Calculated properties

Task: estimate the PET-OMAD-S (machine-learned potential) result for SnSi<sub>5</sub>C<sub>4</sub>Ge<sub>2</sub> (P3m1) (under biaxial strain of +1.5% in the (10-10) plane).
Answer: strain energy per atom 4.962 meV atom⁻¹ and mean biaxial stress (tension positive) 3.671 GPa

Task: estimate the DFT-PBE result for Si3Ge2Sn (Imm2) (remark: doubtful: the gap is so narrow that the bands may be crossed or inverted).
Answer: calculated energy gap 0.11 eV

Task: estimate the HSEsol result for MgZn<sub>2</sub>S<sub>3</sub> (Cm) (Imm2 atomic arrangement).
Answer: calculated energy gap 3.76 eV

Q: What does DFT-r2SCAN give for bcc Al (remark: doubtful: the cell is unstable against strain in DFT)?
A: The elastic stiffness c11 is 59.75 GPa, the elastic stiffness c12 is 96.43 GPa and the elastic stiffness c44 is 57.86 GPa.

Task: estimate the DFT-r2SCAN result for MnCr2Te4 (C2/m).
Answer: density of states N(E) averaged over approximately E<sub>F</sub> ± 0.2 eV 0.303 states/eV per atom, spin polarization near E<sub>F</sub> 63.31 % and highest spin moment of any atom 4.099 μB

Q: What does EAM (force field) give for Ni3Cu4 (I4/mmm)?
A: The elastic stiffness c44 is 94.66 GPa, the VRH Poisson's ratio is 0.325, the longitudinal acoustic velocity (polycrystalline average) is 5.182 km s⁻¹, the transverse wave speed c<sub>T</sub> in a polycrystalline solid is 2.638 km s⁻¹ and the Debye characteristic temperature from elastic data is 389.4 K.

Q: What does DFT-r2SCAN give for Ca<sub>2</sub>Cr<sub>2</sub>BO<sub>7</sub> (P-42<sub>1</sub>m)?
A: The highest spin moment of any atom is 2.430 μB.

Task: estimate the SevenNet-0 (machine-learned potential) result for PbAl2ZrO6 (P4/mmm).
Answer: G<sub>H</sub> 97.06 GPa, polycrystalline Young's modulus (Hill) 250.4 GPa, elastic stiffness c11 311.4 GPa, elastic stiffness c12 170.6 GPa, elastic stiffness c13 131.1 GPa and elastic stiffness c33 303.5 GPa

Task: estimate the DFT-PBE result for ordered In<sub>0.5</sub>Ga<sub>0.5</sub>N (P3m1) (under biaxial strain of +2% in the (0001) plane).
Answer: minimum optical phonon frequency ω<sub>min</sub> at the Γ point (imaginary modes negative) 109.0 1/cm

Experimentally, unstrained GaAs (P63mc) has a = 3.989, c = 6.564 Å (powder). Experimentally, unstrained GaAs (zincblende, F-43m) has a density of 5.32 g/cm³ (300 K).
Q: What does DFT-PBE give for wurtzite GaAs (P63mc) (-2.4% biaxial strain in the (0001) plane)?
A: The lattice parameter along the a axis is 3.953 angstrom, the c-axis lattice parameter is 6.730 angstrom, the mass per unit volume is 5.276 g/cc, the avg. NN distance r<sub>NN</sub> is 2.445 angstrom, the shortest Ga–neighbor distance in the first coordination shell is 2.445 angstrom and the maximum first-shell Ga–neighbour separation r<sub>max</sub> is 2.488 angstrom.

Q: What does DFT-PBEsol give for Tl (P63/mmc) (+1% biaxial strain in the (0001) plane) (remark: doubtful: the k-mesh, or the interpolation on it, may be too coarse; without LO-TO splitting)?
A: The highest Γ-point phonon frequency is 87 1/cm.

Q: What does DFT-r2SCAN give for Cd4SeTe3 (Cm) (+1.2% biaxial strain in the (100) plane)?
A: The maximum first-shell Te–neighbour separation r<sub>max</sub> is 2.872 angstrom and the strain perpendicular to the (100) plane is -0.954 %.